Crystal; Space group; Case; Functional; Result; measured
triclinic Pr₅C₂Cl₉; No. 2; -; r2SCAN meta-GGA; "bulk over shear modulus 2.11; longitudinal sound speed 3.77 km/s; transverse sound speed 2.03 km/s; mean sound speed 2.27 km/s; Debye temperature 233 K; minimum lattice thermal conductivity 0.52 W/(m K)"; -
orthorhombic C₅H₈FNO₂; No. 19; -; r2SCAN+rVV10; volume 7.9 Å³/atom; volume = 8.17 Å³/atom (100 K, diffraction)
trigonal Ba₃Nb₂MoO₉; No. 164; -; HSE06 hybrid DFT; "sizes of the largest moments within atomic spheres (Mo) 1.49 μB; sizes of the largest moments within atomic spheres (Nb) 0.14 μB"; -
tetragonal LaRuGe; No. 139; -; r2SCAN meta-GGA; "wavelength (dip in reflectance) 720 nm; reflectance (dip in reflectance) 49 %"; -
TlVO2(SO4)·3H2O; P21; -; r2SCAN meta-GGA; volume 10.8 Å³/atom; -
triclinic C₃₀H₂₂Fe₂N₄O₄; No. 2; -; r2SCAN+rVV10; energy of formation -0.05 eV/atom; -
orthorhombic Rb₂BaInAs₂; No. 26; -; r2SCAN+rVV10; "nearest neighbours (In–As) 2.67 Å; nearest neighbours (Ba–As) 3.36 Å; nearest neighbours (Rb–As) 3.44 Å"; -
hexagonal ZnHf₄N₂S; No. 187; -; r2SCAN meta-GGA; bulk modulus 173 GPa; -
orthorhombic Ta₃RuN; No. 63; -; r2SCAN meta-GGA; "mean Bader charge (Ta) 1.20 e; mean Bader charge (Ru) -1.69 e; mean Bader charge (N) -1.90 e"; -
YAgAuZn; F-43m; -; r2SCAN meta-GGA; "electrons per atom (filled shells, Y 4d) 2.5; band centre from the Fermi level (filled shells, Y 4d) -2.62 eV; electrons per atom (filled shells, Ag 4d) 9.8; band centre from the Fermi level (filled shells, Ag 4d) -5.26 eV; electrons per atom (filled shells, Au 5d) 9.6; band centre from the Fermi level (filled shells, Au 5d) -4.89 eV"; -
monoclinic Cu₂HgI₃Br; No. 8; -; r2SCAN+rVV10; "field gradient Vzz (Cu) -0.96 ×10²¹ V/m²; field gradient's asymmetry (Cu) 0.26; quadrupole coupling size (Cu) 5.12 MHz; highest NQR line (Cu) 2.59 MHz; field gradient Vzz (Br) -18.6 ×10²¹ V/m²; field gradient's asymmetry (Br) 0.37"; -
tetragonal Mn₂FeZnN; No. 123; -; r2SCAN meta-GGA; energy of formation -0.28 eV/atom; -
CaLa4N4; I4/m; -; r2SCAN meta-GGA; "interband ε2 (0.5 eV) 11; interband ε2 (0.75 eV) 7.8; interband ε2 (1 eV) 3.6; interband ε2 (1.25 eV) 3.6; interband ε2 (1.5 eV) 3.5; interband ε2 (2 eV) 2.2"; -
orthorhombic Cs₂RbCo₂F₇; No. 44; -; r2SCAN+U; "Neel temperature 67 K; mean field temperature 126 K; Curie Weiss temperature -132 K; magnon bandwidth 22 meV; fastest magnon speed 8.9 km/s"; -
LaPd2Si; Cmcm; -; r2SCAN meta-GGA; "interband ε2 (3 eV) 12; interband ε2 (5 eV) 7.5"; -
tetragonal Pd₉Cu₂Au; No. 123; -; r2SCAN meta-GGA; energy of formation -0.06 eV/atom; -
TlPbDyBr6; P-31c; -; r2SCAN+rVV10; distance to the next valence band 0.07 eV; -
trigonal BaPtPuO₆; No. 163; -; r2SCAN meta-GGA; mean electron mass 27.00 m_e; -
rhombohedral ScWF₆; No. 148; -; r2SCAN+U; sizes of spin moments (with spin-orbit coupling, W) 1.50 μB; -
tetragonal ScFe₂Al₄; No. 139; -; r2SCAN meta-GGA; density 4.22 g/cm³; -
hexagonal SrCaS₂; No. 194; -; HSE06 hybrid DFT; computed band gap 3.18 eV; -
triclinic lanthanum selenite; No. 2; -; r2SCAN + SOC; "valence spin splitting 0.00 meV; valence spin splitting coefficient α 0.00 eV Å; conduction spin splitting 0.00 meV; conduction spin splitting coefficient α 0.00 eV Å"; -
orthorhombic Sr₂SnS₄; No. 65; -; r2SCAN+rVV10; "nearest neighbours (Sn–S) 2.59 Å; nearest neighbours (Sr–S) 2.95 Å"; -
orthorhombic La₂RuIrIn₄; No. 38; 99Ru Mössbauer effect; r2SCAN meta-GGA; "isomer shift against Ru metal (Ru) -0.49 mm/s; quadrupole coupling (Ru) 1.22 mm/s; field gradient Vzz (Ru) 15.8 ×10²¹ V/m²; field gradient's asymmetry (Ru) 0.22"; -